First-principles data

With GGA-PBEsol, we obtain for C (Ia-3) a conduction-band effective mass of 0.43 m0. Experimentally, C (diamond, Fd-3m) has an electron mass of 0.386 m_e (single crystal, conductivity, time-resolved cyclotron resonance).

Calculations on In3PAs2 (Pmm2) (+2% biaxial strain in the (001) plane) with HSE yield a theoretical bandgap of 0.44 eV. When unstrained In3PAs2 (alloy, F-43m) is measured, the band gap is 0.7 eV (0 K, transmission edge and photoluminescence).

Calculations on SiAs₂O₇ (No. 176) with DFT-LDA (remark: doubtful) yield a hole conductivity effective mass (directional harmonic mean) of 3.258 m0.

With PBE+D3(BJ), we obtain for rock-salt SrTe (No. 225) (-1.2% uniaxial strain along [001]) a theoretical bandgap of 1.79 eV. Experiment gives unstrained SrTe (Fm-3m) a smallest direct gap of 3.6 eV (optical spectroscopy).

Calculations on KBiTi2O6 (Fm-3m) (at 2 GPa) with r²SCAN yield an atomic volume of 11.7 Å^3/atom.

With DFT-LDA, we obtain for In8Se3S (P3m1) a DOS within ~0.4 eV of E_F of 0.321 states/eV per atom.

With DFT-LDA, we obtain for FeCo₂Ni₃ (No. 10) an atomic volume of 10.2 Å^3/atom.

Calculations on Ca₃Co₃In (No. 6) with GGA-PBE yield an E_f of 0.07 eV per atom.

With GGA-PBEsol, we obtain for InGaO₃ (No. 148) (-2.4% uniaxial strain along [1-100]) a conduction-band effective mass of 0.17 m0.

Calculations on Sc₂HfO₅ (No. 36) (-3.6% uniaxial strain along [100]) with MACE-MPA-0 (machine-learned potential) yield an atomic volume of 13.5 Å^3/atom.

With GGA-PBE, we obtain for LuFe₂Al₁₀ (No. 63) a net magnetic moment μ of 0.00 Bohr magnetons per atom.

Calculations on PtAgCuAl (No. 47) (+2% biaxial strain in the (001) plane) with PBE+SOC yield a DOS within ~0.2 eV of E_F of 0.388 states/eV per atom and a mean carrier speed at the Fermi energy of 6.536 10⁵ m/s.

With LAK, we obtain for RuGe (No. 216) an E_f of 0.35 eV per atom.

Calculations on ordered Mg₀.₇₅Zn₀.₂₅O (No. 65) (+2.4% biaxial strain in the (001) plane, other dimensions held) with MACE-MPA-0 (machine-learned potential) yield an energy difference ΔE with respect to the unstrained lattice of 12.66 meV per atom and an avg. in-plane stress (+ = tension) of 8.214 GPa.

With r²SCAN, we obtain for Ta4Nb2N3 (Cm) (-1% biaxial strain in the (001) plane) a d_max from Ta to its first coordination shell of 2.154 Å and an out-of-plane strain ε_⊥ for the (001) orientation of 0.952 %.

Calculations on Y₆NiI₁₀ (No. 2) with GGA-PBEsol yield a d_max from Y to its first coordination shell of 2.643 Å.

With GGA-PBEsol, we obtain for ordered LiCl₀.₇₅Br₀.₂₅ (No. 12) (+1.2% biaxial strain in the (010) plane) an energy difference ΔE with respect to the unstrained lattice of 0.884 meV per atom and an avg. in-plane stress (+ = tension) of 0.815 GPa.

With GGA-PBE, we obtain for ordered Sc₀.₅Al₀.₅N (No. 123) (-1.2% biaxial strain in the (100) plane) a theoretical bandgap of 0.60 eV.

Calculations on ordered Sc₀.₆In₀.₄N (No. 139) with GGA-PBE yield a Voigt–Reuss–Hill shear modulus of 119.3 GPa, an E_VRH of 293.4 GPa, a second-order elastic constant C11 of 363.5 GPa, a second-order elastic constant C12 of 66.52 GPa and a second-order elastic constant C13 of 119.6 GPa.

Calculations on Mg5CuO6 (P2/m) with MACE-MPA-0 (machine-learned potential) yield an atomic volume of 9.7 Å^3/atom.

Calculations on CaMg14Nb (P-6m2) (-0.8% biaxial strain in the (0001) plane) with r2SCAN+D3(BJ) yield a DOS within ~0.4 eV of E_F of 0.559 states/eV per atom, an energy difference ΔE with respect to the unstrained lattice of 0.930 meV per atom and an avg. in-plane stress (+ = tension) of -0.886 GPa.

Calculations on ordered AgInS₀.₅Se₁.₅ (No. 5) (-1.5% uniaxial strain along [100]) with DFT-LDA yield an energy difference ΔE with respect to the unstrained lattice of 0.647 meV per atom and a σ_uniaxial (tensile > 0) of -0.515 GPa.

With GGA-PBEsol, we obtain for CsMnCl3 (R-3m) (+1.5% uniaxial strain along [1-100]) (remark: not the ground state) a conduction-band effective mass of 1.45 m0.

With MACE-MPA-0 (machine-learned potential), we obtain for a sheet of Bi2Te3 an average two-dimensional elastic modulus E_2D of 45.89 N/m.

Calculations on NbSiC₂ (No. 156) (-2.4% biaxial strain in the (0001) plane) with GGA-PBE yield an out-of-plane strain ε_⊥ for the (0001) orientation of 1.557 %.

With MACE-MPA-0 (machine-learned potential), we obtain for TiN (on the lattice of HfN) a bulk modulus of 118 GPa. Experimentally, unstrained TiN (rock salt (B1), Fm-3m) has a bulk modulus of 288 GPa.

Calculations on epsilon-Ti₂N (No. 136) (-2.4% biaxial strain in the (001) plane) with r²SCAN yield an atomic volume of 11.9 Å^3/atom. Experimentally, unstrained Ti2N (P42/mnm) has a volume of 12.37 Å³/atom (diffraction).

With GGA-PBEsol, we obtain for ordered Hf₀.₅Ti₀.₅B (No. 26) (+2% uniaxial strain along [100], other dimensions held) a DOS within ~0.2 eV of E_F of 0.504 states/eV per atom, an energy difference ΔE with respect to the unstrained lattice of 6.971 meV per atom and a σ_uniaxial (tensile > 0) of 9.531 GPa.

Calculations on FeCoPdCu (No. 47) with BLYP yield a net magnetic moment μ of 1.20 Bohr magnetons per atom.

With rSCAN, we obtain for V₂NbN₃ (No. 174) a DOS within ~0.2 eV of E_F of 0.263 states/eV per atom.

Calculations on NbN (I41md) with GGA-PBEsol yield a bulk modulus of 339 GPa. Experiment gives NbN (hexagonal epsilon-NbN, P63/mmc) a bulk modulus of 360 GPa (powder, synchrotron XRD in diamond-anvil cell).

With GGA-PBE, we obtain for ordered Ba₀.₅Sr₀.₅TiO₃ (No. 160) (-0.8% biaxial strain in the (0001) plane) an atomic volume of 12.8 Å^3/atom.